Calculated properties

antifluorite Li2Te (Fm-3m), at 1.5 GPa / HSE06 / calculated lowest direct bandgap: 4.200 eV
rock-salt TiN (Fm-3m), +2.4% uniaxial strain along [001] / MEAM (force field) / E_strain: 9.647 meV per atom / σ_uniaxial (tensile > 0): 13.08 GPa
B2AsSb (R3m) / PBEsol / calculated lowest direct bandgap: 1.427 eV
NaCl-type ScSb / PBE / density of states N(E) averaged over approximately E_F ± 0.2 eV: 0.180 states/eV per atom / ⟨v_F⟩: 6.581 10⁵ m/s
rock-salt BaS, +1.5% equibiaxial strain in (111) / r2SCAN / calculated E_g: 2.55 eV; vs lab value: unstrained BaS (Fm-3m): band gap = 3.81 eV (an indirect gap, at an unstated temperature)
fcc Pd, external pressure of 6 GPa / WC / density of states N(E) averaged over approximately E_F ± 0.2 eV: 2.068 states/eV per atom / ⟨v_F⟩: 3.067 10⁵ m/s / polarization-averaged intraband plasma energy: 7.675 eV / orientation-averaged ρλ product: 3.971 10⁻¹⁶ Ω m²; vs lab value: Pd (Fm-3m) at ambient pressure: plasma energy = 6.5 eV (crystalline, Drude range up to 0.16 eV, damping 0.16 eV, optical)
TaNbMo (P3m1, No. 156) / PBEsol / elastic stiffness coefficient c33: 259.4 GPa / elastic stiffness coefficient c44: 78.95 GPa / polarization-averaged intraband plasma energy: 7.598 eV / basal-plane Drude plasma energy ħω_p: 7.564 eV / c-axis unscreened plasma energy: 7.665 eV / orientation-averaged ρλ product: 5.749 10⁻¹⁶ Ω m²
ordered In0.25Al0.75P (P-4m2, No. 115) / PBEsol+D3 / direction-averaged hole mass m_h (harmonic mean): 0.305 m₀